DFT results

compound, space group, case, functional, result, experiment
SrC2, P42/mmc, -, r2SCAN meta-GGA, volume 19.9 Å³/atom, SrC2 (I4/mmm): volume 19.09 Å³/atom (diffraction)
brownmillerite FeO5ScSr2, -, -, r2SCAN+U, shear modulus 60 GPa; Young's modulus 154 GPa, -
Al9Ir3Lu2, Cmcm, -, r2SCAN meta-GGA, computed band gap 0.00 eV, -
β-Bi2O3, -, -, r2SCAN+rVV10, net moment 0.00 μB/atom, -
Cs3SeTe, P-6, -, G0W0@r2SCAN (with r2SCAN's spin-orbit coupling added), computed least direct gap by G0W0 with spin-orbit coupling 3.18 eV; computed excess of the least direct gap over the band gap by G0W0 with spin-orbit coupling 0.18 eV, -
V2O5, C2/m, -, r2SCAN+D4, shear modulus 27.9 GPa; Young's modulus 71.6 GPa, -
NiPdTi6, P4mm, -, r2SCAN meta-GGA, density 5.96 g/cm³; energy above competing phases 32 meV/atom; cohesive energy 4.85 eV/atom; states at Fermi level 0.91 per eV per atom, -
TlLaSi2O6, C2/c, (11-1) surface, r2SCAN meta-GGA, surface energy 0.42 J/m2, -
hexagonal BN, -, -, r2SCAN+rVV10, density 2.33 g/cm³; energy above competing phases -1229 meV/atom; cohesive energy 6.96 eV/atom, "density 2.279 g/cm³ (hexagonal, h-BN, X-ray density), cohesive energy 6.6 eV per atom (hexagonal)"
Ag, Cm, -, r2SCAN+rVV10, volume 17.4 Å³/atom, "Ag (Fm-3m): volume 17.05 Å³/atom (293 K, diffraction)"
Na2O7S2, P-1, -, DD-RSH-CAM, computed excess of the least direct gap over the band gap by DD-RSH-CAM 0.15 eV, -
Be3Te4Zn, P-43m, -, r2SCAN meta-GGA, shear modulus 37 GPa; Young's modulus 90 GPa, -